Simulation summary

Y₂Hf₂O₇ in C2/m, #12 by r²SCAN -> formation energy -3.75 eV/atom
Zr₃CN₂(101̄0) surface in P3̄m1, #164, film thickness 11.4 Å by PBE -> surface energy γ 2.57 J/m^2
B3N2As in Imm2, (100) surface, 4.3 Å film by MACE-MPA-0 (machine-learned potential) -> surface energy γ 0.28 J/m^2
MoB4 in Immm, (110) surface, 5.1 Å film by PBEsol -> mean nearest-neighbor separation 1.805 Å, film thickness measured between the outermost atomic centers 3.090 Å, minimum nearest-neighbour distance 1.689 Å
SnGeTe2 in Cm, (010) surface, 8.6 Å film by revPBE -> surface energy γ 0.16 J/m^2
IrO₂ in P4₂/mnm, #136 by r²SCAN+D3(BJ) -> mean atomic volume 10.5 Å³ per atom [lab value: volume 10.68 Å³/atom (diffraction)]
TiNbCo4 in F-43m, neutral Co-on-Ti antisite, 24-atom cell by r²SCAN -> near-Fermi-level density of states (DOS, window half-width ≈ 0.4 eV) 1.229 states/eV per atom, spin polarization P close to the Fermi level -15.74 %, largest local magnetic moment (spin contribution) 1.750 μ_B
WMoSi₄ in P4/mmm, #123 by SevenNet-l3i5 (machine-learned potential) -> formation energy -0.44 eV/atom
IrPtGeSi in Pmn21 by optB88-vdW (remark: doubtful: it includes the strain energy of another functional's geometry) -> formation energy -0.48 eV/atom
HfZr₃NbC₃N₂ in Imm2, #44 by PBEsol -> formation energy -1.31 eV/atom
oP10-FeB₄(010) surface, film thickness 5.3 Å by WC (remark: doubtful: it includes the strain energy of another functional's geometry) -> surface energy γ 3.96 J/m^2
LiGaSSe in Pmn21, (100) surface, 5.8 Å film by PBEsol -> ionization potential (IP) 5.89 eV
LuFeNiB₂C in I4̄m2, #119 by PBE -> net magnetic moment μ 0.13 μB/atom
HfSn₂, (0001) slab, approximately 13 Å thick, with Pb on the outermost Sn sites by PBEsol -> near-Fermi-level density of states (DOS, window half-width ≈ 0.2 eV) 0.698 states/eV per atom
Pt₂Si in Pnma, #62 by PBE -> near-Fermi-level density of states (DOS, window half-width ≈ 0.4 eV) 0.145 states/eV per atom
Sn2Ge2Se3Te in Pm by PBEsol -> directionally averaged hole effective mass (harmonic mean) 0.261 m₀
bcc Fe in Im-3m, (111) surface, 7.2 Å film by PBEsol -> mean nearest-neighbor separation 2.349 Å, film thickness measured between the outermost atomic centers 6.239 Å, minimum nearest-neighbour distance 2.323 Å
Na₂TaNbO₆ in C2, #5, mercury incorporated on the sodium sublattice (site 2 of 2), with 25% mercury by HSE06 -> theoretical E_gap (HOMO-LUMO) 1.186 eV, net μ_spin per cell 1 μ_B, largest local magnetic moment (spin contribution) 0.447 μ_B
HfV3O8 in Pmmm by r²SCAN -> net magnetic moment μ 0.25 μB/atom
GeSi₂C₂Sn(112̄0) surface in P3m1, #156, film thickness 3.5 Å by PBE -> ionization potential (IP) 4.64 eV
Ge2SiP3 in Cm, sheet, 2 layers by LDA -> ionization potential (IP) 5.11 eV
Ga₁₅FeSe₁₆ in P3m1, #156 by PBEsol -> largest local magnetic moment (spin contribution) 2.716 μ_B
InGa₃O₆ in Cm, #8, neutral gallium monovacancy (site 1 of 3), 30-atom supercell, referenced to the pure elements by PBE -> formation energy E_f 8.61 eV
alpha-PbO2-type GeO₂(010) surface, film thickness 13.5 Å by PBE -> surface energy γ 1.22 J/m^2
ZrSiC₂(112̄0) surface in R3m, #160, film thickness 8.2 Å by PBEsol -> ionization potential (IP) 3.74 eV
half-Heusler ScNiSb(110) surface, film thickness 14.9 Å by PBE0 -> conduction band minimum below the vacuum level 3.27 eV
CoPdNi in I4mm, #107 by PET-OMat-S (machine-learned potential) -> bulk modulus B 178 GPa
YTaC₂(112̄0) surface in R3̄m, #166, film thickness 8.1 Å by LDA -> mean nearest-neighbor separation 2.190 Å, film thickness measured between the outermost atomic centers 6.734 Å, minimum nearest-neighbour distance 2.043 Å
Ga₂Al₄SbPAs₄ in C222, #21 by GFN1-xTB (tight binding) -> G_H 27.48 GPa, modulus of elasticity (Hill average) 72.29 GPa, max. Γ phonon freq. (computed cell) 406.5 cm⁻¹, Hill-averaged Poisson ratio 0.315, Vickers hardness H_V from an empirical formula 4.150 GPa, polycrystalline longitudinal sound velocity 4.902 km/s
Cr2Ti2HfZrN6 in C2 by PBE -> density 7.471 g/cm^3, mean nearest-neighbor separation 2.111 Å, a-axis length 5.352 Å, b 9.133 Å, unit-cell edge length c 5.352 Å, conventional unit-cell parameter β 109.9 deg
beta-Sn(110) surface, film thickness 16.5 Å by RPBE -> work function Φ 4.12 eV [lab value: Sn (I41/amd): work function 4.42 eV]
In₃Al₂As₄Sb in P1, #1 by r²SCAN -> a-axis length 4.262 Å, b 6.034 Å, unit-cell edge length c 11.25 Å